Calculated properties

We ran r2SCAN, for the best-conducting or the mean polarisation on monoclinic Hf2YCaN4 (P2/m, #10) and found that its energy of the lowest-lying plasmon mode for the most conducting or the mean polarization is 1.85 eV. When orthorhombic Ba2HgB2O6(001) (Pbcn, #60) is calculated with r²SCAN, the surface formation energy is 0.4 J m⁻². We ran HSE06 on trigonal Nb2Bi2Li2O9 (P-3c1, #165) and found that its heat of formation is -2.1 eV/atom. When monoclinic RbSbS2 (Cc, #9) is calculated with DD-r2SCANH with spin-orbit coupling, the smallest vertical gap relative to the band gap Eg, both from DD-r2SCANH is 0.00 eV. When monoclinic TiTe3 (titanium tritelluride) (P21/m, #11) is calculated with Eliashberg theory (on r2SCAN's linear response, with PBEsol's spin-orbit correction), the r2SCAN electronic specific heat coefficient γ, including any spin-orbit correction is 5.47 mJ/(mol K²), the anisotropic Eliashberg Tc (r2SCAN, with any spin-orbit correction) is 2.3 K, the electron-phonon coupling strength is 0.63, the superconducting Tc within the isotropic approximation to Eliashberg theory is 1.7 K, the clean-limit London penetration depth (r2SCAN, with any spin-orbit correction) is 83 nm and the ξ_clean is 268 nm. We ran r²SCAN on rhombohedral MnNi2S3 (R-3c, #167) and found that its ρ_calc is 4.96 g/cm3, its energy above the convex hull of competing phases is 32 meV/atom and its cohesive energy per atom is 4.23 eV/atom. When the (101) surface of HfZrCu (P4/nmm) is calculated with r²SCAN, the surface formation energy is 2.1 J m⁻². When Th3As4 (P4/nmm) is calculated with HSE06, the ρ_calc is 9.11 g/cm3 and the energy above the convex hull of competing phases is 117 meV/atom. When the (10-1) surface of BaSrW2O2N4 (Pc) is calculated with r²SCAN (remark: may be polar), the surface formation energy is 1.9 J m⁻². We ran r²SCAN on trigonal In4RaSe7 (P31, #144) and found that its incompressibility is 20 GPa. When antifluorite Li2S (Fm-3m) (temperature: 300, grain: 20) is calculated with HSE06, the maximum directional lattice thermal conductivity κ_lat at T = 300 K (BTE with HSE06 force constants) is 13.09 W/m·K, the isotropic average of κl at 300 K in the absence of isotopic disorder (HSE06 Boltzmann transport calculation) is 13.64 W/m·K, the τ_4ph⁻¹/τ_tot⁻¹ for heat-carrying phonons at T = 300 K (HSE06, Boltzmann equation) is 9.7 %, the HSE06 BTE mean free path Λ50 at 50% thermal conductivity accumulation at 300 K is 15.8 nm, the phonon thermal conductivity along a at 300 K from the BTE with HSE06 force constants is 13.09 W/m·K and the bb component of the lattice thermal conductivity tensor at 300 K (BTE with HSE06 force constants) is 13.09 W/m·K. We ran HSE06+D3 on hexagonal SnCaRb2 (P63/mmc, #194) and found that its net spin moment is 0.0 μB per atom. We ran r²SCAN on monoclinic PdSe2 (palladium diselenide) (C2/c, #15) and found that its V/N is 21 Å³ per atom. Experimentally, PdSe2 (Pbca) has a volume of 21.20 Å³/atom (diffraction). When pyrope (Al2Mg3Si3O12) is calculated with r²SCAN, the elastic shear modulus is 94 GPa and the Young's modulus E is 239 GPa. In experiments on it, the shear modulus is 90 GPa (garnet, 298 K). When tetragonal TiZnAg2Se4 (I-42m, #121) (temperature: 600, bands: hse06, carriers: holes, doping: 19) is calculated with AMSET without the carriers' screening of phonons (r2SCAN's bands fitted to HSE06's, with spin-orbit coupling), the AMSET-predicted Seebeck coefficient α at nh = 10¹⁹ cm⁻³ and T = 600 K is 463 μV/K, the peak thermoelectric power factor (PF) for holes calculated with AMSET at 600 K is 7.6 μW/(cm K²), the maximum p-type power factor along the best axis at 600 K from AMSET is 11.3 μW/(cm K²), the AMSET peak σS² along the most favorable axis divided by σS² along the least favorable axis at equal p-type doping and 600 K is 42.4 and the peak p-type ZT at 600 K with an assumed lattice thermal conductivity is 0.38. When tetragonal Ta5Se2 (I4/mmm, #139) is calculated with r²SCAN, the width of the photon-energy range with indefinite permittivity is 0.00 eV, the CIELAB chroma is 10, the perceptual lightness L* is 76, the CIELAB a* is -1, the b* (yellowness/blueness) is 10 and the minimum ħω_p over polarizations is 2.19 eV.